First-principles data

When AlBNP [Pm] is calculated with PBE, the V/N is 11.8 A^3/atom.

When Co8SiGe3 [P-6m2, hexagonal] is calculated with r2SCAN (remark: doubtful: it includes the strain energy of another functional's geometry), the formation enthalpy is -0.02 eV/atom.

When Sc2AlN3 [Immm, orthorhombic] (ε_biax = +3% in the (001) plane) is calculated with LDA, the harmonic mean of the directional hole effective masses is 0.432 m_0, the energy difference ΔE with respect to the unstrained lattice is 28.49 meV per atom and the avg. in-plane stress (+ = tension) is 14.42 GPa.

When Cd3BeS2Se2 [P3m1, trigonal] is calculated with HSE06, the calculated electronic band gap is 1.98 eV.

When SrPbBr4 [P4/nmm, tetragonal] is calculated with r2SCAN+D3(BJ), the calculated electronic band gap is 3.00 eV.

We ran PBEsol on In2GaP3 [Imm2] (+1.6% uniaxial strain along [010], other dimensions held) and found that its calculated electronic band gap is 0.67 eV.

We ran PET-OMAD-S (machine-learned potential) on InGa3Al3As7 [Cm, monoclinic] and found that its B_0 is 63 GPa.

When InAlP2 [P-4m2, tetragonal] (uniaxial strain ε = +2% along [001]) is calculated with r2SCAN, the V/N is 23.1 A^3/atom.

When Mg6AuSb [Amm2] (on the lattice of Mg6CuSb) is calculated with r2SCAN, the mean density of states in a window of roughly ±0.2 eV centred on E_F is 0.284 states/eV per atom.

We ran PBE on Pd2NiCu2 [P4/mmm] and found that its magnetic moment per atom is 0.17 μB per atom.

We ran PET-OMAD-S (machine-learned potential) on LiZrPt2 [Fm-3m, cubic] (P = 4 GPa) and found that its V/N is 15.5 A^3/atom.

We ran r2SCAN on LuVMo2 [P2/m, monoclinic] and found that its V/N is 17.0 A^3/atom.

When Zn6SnPbO2 [Fm-3m, cubic] is calculated with SevenNet-0 (machine-learned potential), the V/N is 16.7 A^3/atom.

When Ba2CaSn3O9 [P-3m1, trigonal] is calculated with rigid-ion Morse (force field) (remark: without LO-TO splitting), the top zone-centre optical mode is 831 cm-1.

We ran PBEsol on ScGe2TaO6 [P4/mmm, tetragonal] and found that its V/N is 12.7 A^3/atom.

We ran LAK on TaNbAs2 [Pmm2, orthorhombic] (remark: doubtful: it includes the strain energy of another functional's geometry) and found that its formation enthalpy is -0.61 eV/atom.

We ran HSE06@PBE on La3YO6 [Pm, monoclinic] (-1.5% biaxial strain parallel to (001), zero out-of-plane strain) and found that its calculated minimum direct energy gap is 5.736 eV.

We ran rev-vdW-DF2 on SnGeSeTe [Pmn21] (+3% biaxial strain in the (010) plane) and found that its V/N is 29.0 A^3/atom.

We ran LDA on LaAgOS (lanthanum silver oxysulfide) [P3m1, trigonal] and found that its formation enthalpy is -1.91 eV/atom.

We ran PBE on an ultrathin sheet of Bi4Se3Te3 (constrained to the Bi4S3Te3 lattice) and found that its electron affinity χ is 4.59 eV.

When LuAlO3 (lutetium orthoaluminate) [C2/m, monoclinic] is calculated with PBE, the V/N is 11.5 A^3/atom.

When Rh (Fm-3m) is measured, the volume is 13.75 Å³/atom (diffraction). We ran SevenNet-0 (machine-learned potential) on face-centered cubic metallic rhodium and found that its V/N is 14.3 A^3/atom.

We ran PBEsol+D3 on Cs2KInI6 [Fm-3m, cubic] and found that its calculated electronic band gap is 1.12 eV.

When unstrained GeSe (orthorhombic, Pnma) is measured, the band gap is 1.16 eV. When alpha-GeSe [Pnma] (+1.5% uniaxial strain along [001]) is calculated with GW (G0W0 from PBE), the calculated electronic band gap is 1.19 eV.